First-principles data

[PET-OMat-S (machine-learned potential)] Zr2NbC2 in No. 15: ΔEf = -0.72 eV per atom
[DFT (LDA)] NaS2F2 in No. 12: minimum optical phonon frequency ω_min at the Γ point (imaginary modes negative) = 74.41 cm^-1
[DFT-PBEsol] Cs2PbZn2S4 in C2/m: hole conductivity effective mass (directional harmonic mean) = 1.135 m_0, arithmetic mean of the Voigt and Reuss shear moduli = 18.24 GPa, Hill Young's modulus EH = 45.70 GPa, polycrystalline Poisson's ratio ν (Hill average) = 0.253, longitudinal sound velocity vl (polycrystalline) = 3.304 km s⁻¹
[RS-DDH] Mg4GeSiO8 in No. 156: computed minimum direct energy gap = 7.590 eV
[DFT-r2SCAN] cadmium silicon phosphide chalcopyrite, +1% (100) biaxial strain (remark: without LO-TO splitting): highest phonon wavenumber at q = 0 (without LO–TO splitting) = 471 cm^-1
[DFT-HSE06] NaLaYAg in No. 99: density of states within about 0.2 eV of the Fermi energy = 0.811 states/eV per atom
[DFT-r2SCAN] SrPdNiZn in No. 160: density of states within about 0.2 eV of the Fermi energy = 0.609 states/eV per atom, ⟨vF⟩ = 4.562 10⁵ m/s, Drude plasma energy ħω_p averaged over directions = 4.638 eV, in-plane Drude plasma frequency = 5.282 eV, intraband plasma energy for polarisation parallel to the c axis = 2.955 eV, ⟨ρλ⟩ (orientational average) = 13.92 10⁻¹⁶ Ω m²
[DFT (LDA)] Hf2N2Se in No. 194: computed energy band gap = 0.48 eV
[DFT-r2SCAN] ordered AlP0.5Sb0.5 in No. 160, -4.5% (10-10) biaxial strain: minimum optical phonon frequency ω_min at the Γ point (imaginary modes negative) = 63.14 cm^-1, average lattice thermal conductivity at 300 K = 36.14 W/m·K, in-plane (⊥ c) lattice thermal conductivity at 300 K = 39.61 W/m·K, κL along the c axis at 300 K = 29.20 W/m·K, directionally averaged lattice thermal conductivity at 300 K without isotope scattering = 36.85 W/m·K
[DFT-r2SCAN] Li2CdI4 in No. 111: ΔEf = -1.24 eV per atom
[DFT-PBEsol] TiV2Si6 in No. 21 (remark: without LO-TO splitting): highest phonon wavenumber at q = 0 (without LO–TO splitting) = 426 cm^-1
[DFT-HSE06] Al3BSb4 in No. 38: computed minimum direct energy gap = 0.408 eV
[GFN1-xTB (tight binding)] platinum in No. 225, +1.5% (111) biaxial strain: volume per atom = 17.3 A^3/atom; vs measured: unstrained Pt (Fm-3m): volume = 15.08 Å³/atom (diffraction)
[optPBE-vdW] ordered Zn0.5Hg0.5O in No. 15, -3% (001) biaxial strain: volume per atom = 13.8 A^3/atom
[PBEsol+U] tribarium tungstate in No. 148: volume per atom = 18.1 A^3/atom
[TASK] CsNaHgS2 in I-4m2: me* = 0.35 m_0
[AM05] CaHfPt2 in No. 123: ΔEf = -0.97 eV per atom
[PET-OMat-S (machine-learned potential)] NbTaAl in No. 74: minimum optical phonon frequency ω_min at the Γ point (imaginary modes negative) = 48.14 cm^-1
[DFT-HSE06] MnPd2Sn in No. 225 (remark: without LO-TO splitting): highest phonon wavenumber at q = 0 (without LO–TO splitting) = 180 cm^-1
[DFT-r2SCAN] HfNiZn2 in No. 216: computed energy band gap = 0.00 eV
[r2SCAN+rVV10] Fe3Cu3Sb2As in P-6 (remark: not the ground state): density of states within about 0.2 eV of the Fermi energy = 0.420 states/eV per atom, spin polarisation of the electronic states near the Fermi level = -8.67 %, highest spin magnetic moment among all atomic sites = 3.000 μB
[DFT-r2SCAN] AgGaSiSe4 in I-4: ΔEf = -0.53 eV per atom
[DFT-HSE06] MnZnSe2 in No. 115: computed energy band gap = 2.61 eV
[DFT-r2SCAN] TaSi3C4 in P3m1: ΔEf = -0.16 eV per atom